Computed values

(110) vacancy-ordered double perovskite Cl6Cs2Sn surface, 11.0 Å film / vdW-DF-cx / ionisation energy: 7.04 eV
CdHfO3 [R32], neutral point defect Vac(O) (2-fold site), 30-atom cell, from the pure elements / PBE / ΔE_f: 5.10 eV
GeSiCSn [P3m1], neutral Sn vacancy, 36-atom cell / LAK / average DOS within approximately ±0.4 eV of the Fermi level: 0.197 states/eV per atom
(010) Al2Ga3InSb6 surface [Cm], 6.6 Å film / PET-MAD-S 1.6+D3(BJ) (machine-learned potential) / surface energy: 0.74 J/m2
Li4Zn4AsP3 [P-43m] / r²SCAN / polycrystalline longitudinal sound velocity: 5.932 km/s / isotropic aggregate V_S: 3.696 km/s / Debye temperature from elastic constants: 482.4 K
(11-20) wurtzite MgTe surface, 13.8 Å film / HSE06 / theoretical bandgap: 3.41 eV; vs measured: bulk MgTe (β, wurtzite, P63mc): band gap = 3.49 eV (direct)
(11-20) anti-CdCl2-type Cs2O surface [R-3m], 4.1 Å film / r²SCAN / theoretical E_g^dir: 1.056 eV; vs measured: bulk Cs2O (R-3m): smallest direct gap = 2.2 eV (powder, 4.2 K, optical absorption)
K4ZnP2 [R-3m], (11-20) surface, 5.6 Å film / r²SCAN / ionisation energy: 1.95 eV
MoN2Ta [P-3m1] / PET-OMat-S (machine-learned potential) / polycrystalline shear modulus in the Voigt-Reuss-Hill approximation: 205.1 GPa / polycrystalline Young's modulus (Hill): 512.7 GPa / C11: 523.5 GPa / C12: 214.4 GPa / C13: 226.8 GPa / C33: 724.4 GPa
cubic F3RbZn, point defect Al(Zn), 1 in 8 / PBEsol (remark: doubtful) / substitutional energy: -2.30 eV
B2 CoFe [Pm-3m], (110) surface, 11.9 Å film / LDA / theoretical bandgap: 0.00 eV; vs measured: bulk CoFe (phase not stated): band gap = 0 eV (metallic, no gap)
ordered Sn0.125Ge0.25Si0.625 [R3m] / GFN1-xTB (tight binding) / theoretical E_gap (HOMO-LUMO): 0.073 eV
orthorhombic TiNiSi [Pnma], (001) surface, 10.5 Å film / LDA / average DOS within approximately ±0.2 eV of the Fermi level: 0.833 states/eV per atom
berndtite (S2Sn) [P-3m1], two-dimensional crystal, 2 layers / revTPSS / ionisation energy: 6.79 eV; vs measured: S2Sn (P-3m1): ionisation energy = 6.44 eV (single crystal, 300 K, slight surface contamination, possible band bending, XPS)
O7STi3Zr [Cm] / r²SCAN / theoretical bandgap: 2.14 eV
ordered GaSe0.75S0.25 [P3m1], neutral point defect Ga(Se) (site 1 of 6), 48-atom cell / PBE+D3(BJ) / average outward displacement of the defect's nearest neighbors: 0.109 Å / maximum atomic displacement in the host lattice: 0.164 Å
(10-10) FePd surface [R-3m], 6.2 Å film / PBEsol / surface energy: 2.03 J/m2
cubic Laves phase Mo2Zr, point defect Mn(Mo), 1 in 16 / PBEsol / substitutional energy: 0.07 eV
Al6Ga2NP7 [Cm] / PBE / ΔE_f: -0.57 eV per atom
(001) rock-salt CV surface [Fm-3m], 14.4 Å film / PBEsol / average DOS within approximately ±0.2 eV of the Fermi level: 0.571 states/eV per atom
(010) B2FeNi surface [Amm2], 8.7 Å film / PBE / net magnetization: 0.33 Bohr magnetons per atom
BaHfO2S [P4mm], neutral point defect Vac(Hf), 30-atom cell / PBEsol / average outward displacement of the defect's nearest neighbors: 0.338 Å / maximum atomic displacement in the host lattice: 0.370 Å
(010) N2OTi2 surface [Cmc21], 9.1 Å film / PBE / electron affinity χ: 2.77 eV
ordered NiGe0.5Si0.5 [Pmn21] / PBEsol / average DOS within approximately ±0.2 eV of the Fermi level: 0.310 states/eV per atom
(110) chalcopyrite CuInS2 surface, 5.9 Å film / PBEsol / ionisation energy: 5.11 eV; vs measured: CuInS2 (I-42d): ionisation energy = 5.05 eV
Pb3ZrTi2O9 [Cmm2], neutral Ti vacancy, 30-atom cell, from the pure elements / PET-OMAD-S (machine-learned potential) / ΔE_f: 11.79 eV
Ni2Ge [Pnma] / PBE / ΔE_f: -0.30 eV per atom; vs measured: formation enthalpy = -26.3 kcal/mol (298 K)
N3Sc2Y [C2/c] / r²SCAN / a: 5.695 Å / b lattice parameter: 9.874 Å / c-axis lattice parameter: 5.682 Å / conventional unit cell angle β: 109.3 degrees
(001) Ni3Sb2Sn2 surface [C2/m], 5.1 Å film / PBEsol / E_vac − E_F: 4.34 eV
GeSnO4 [C2] / MACE-MPA-0 (machine-learned potential) / atomic volume: 19.9 Å3/atom
InAlTe3 [R-3], (0001) surface, 6.5 Å film / PBEsol / surface energy: 0.17 J/m2
AlAsGa2Sb2 [Cm] / PBE / a: 15.92 Å / b lattice parameter: 4.283 Å / c-axis lattice parameter: 10.20 Å